crystal	symmetry	system	observed	theory	remark	result
PdNi2Zn	P4/mmm, #123	on the lattice of PdNi2Al	-	AM05	-	DOS within ~0.2 eV of E_F 1.070 states/eV per atom; average band velocity magnitude at E_F 2.697 10⁵ m/s; spin polarisation in the vicinity of the Fermi level -41.99 %; maximum site-projected spin moment 0.490 Bohr magnetons
Mn2RuAuSb2	P-4m2, #115	+3% uniaxial strain along [110]	-	r2SCAN meta-GGA	-	DOS within ~0.2 eV of E_F 0.523 states/eV per atom; spin polarisation in the vicinity of the Fermi level 16.57 %; maximum site-projected spin moment 4.065 Bohr magnetons; strain energy per atom 3.244 meV atom⁻¹; σ (uniaxial, tension positive) 1.726 GPa
CoNiCuAl2	P3m1, #156	-	-	DFT (PBEsol)	-	DOS within ~0.2 eV of E_F 0.571 states/eV per atom
RhSn	P213	at 3 GPa	-	DFT (PBEsol)	-	DOS within ~0.2 eV of E_F 0.277 states/eV per atom
Co6PtNi	C2/m, #12	-1.2% uniaxial strain along [100]	-	r2SCAN meta-GGA	-	DOS within ~0.2 eV of E_F 0.790 states/eV per atom; spin polarisation in the vicinity of the Fermi level -68.00 %; maximum site-projected spin moment 2.000 Bohr magnetons
Tl2Sc2As2O	I4/mmm, #139	-	-	SCAN+rVV10	-	DOS within ~0.2 eV of E_F 0.119 states/eV per atom
Sn2PtTe6	P-3m1, #164	-2.4% biaxial strain in the (10-10) plane	-	HSE06 hybrid DFT	-	DOS within ~0.2 eV of E_F 0.253 states/eV per atom
copper iron disulfide	P-4m2, #115	-	-	DFT-LDA	doubtful	DOS within ~0.2 eV of E_F 0.855 states/eV per atom; average band velocity magnitude at E_F 3.350 10⁵ m/s
Sb2InSn	P4/mmm	-2% biaxial strain in the (001) plane	-	r2SCAN meta-GGA	doubtful: the k-mesh, or the interpolation on it, may be too coarse	DOS within ~0.2 eV of E_F 0.460 states/eV per atom; average band velocity magnitude at E_F 9.358 10⁵ m/s
NbCo4Al3	I4/mmm	-1% biaxial strain in the (001) plane	-	DFT (PBEsol)	-	DOS within ~0.2 eV of E_F 0.445 states/eV per atom; spin polarisation in the vicinity of the Fermi level 31.86 %; maximum site-projected spin moment 0.550 Bohr magnetons; strain energy per atom 2.554 meV atom⁻¹; mean in-plane stress (negative in compression) -2.910 GPa
Cd2SeTe	P4/nmm	+3% uniaxial strain along [100], other dimensions held	-	TM	-	DOS within ~0.2 eV of E_F 0.287 states/eV per atom
V2RhPt	P4/mmm, #123	-	-	SCAN+rVV10	-	DOS within ~0.2 eV of E_F 0.846 states/eV per atom; average band velocity magnitude at E_F 4.168 10⁵ m/s
Sr2PtLi	R3m, #160	-	-	r2SCAN+SOC	-	DOS within ~0.2 eV of E_F 0.649 states/eV per atom
Mn3Pt	Pm-3m	spins parallel	Mn3Pt (Pm-3m): ordered moment 3 μB (for Mn, give or take 0.3, at 77 K, by neutron diffraction, on a powder)	r2SCAN+SOC	-	DOS within ~0.2 eV of E_F 1.149 states/eV per atom; maximum site-projected spin moment 3.124 Bohr magnetons; max. abs. orbital moment on a single atom 0.057 Bohr magnetons
Mo2As3	C2/m, #12	-	-	r2SCAN+SOC	-	DOS within ~0.2 eV of E_F 0.379 states/eV per atom
Ti3VN4	Cmmm, #65	-	-	rMS-RPBEl	-	DOS within ~0.2 eV of E_F 0.482 states/eV per atom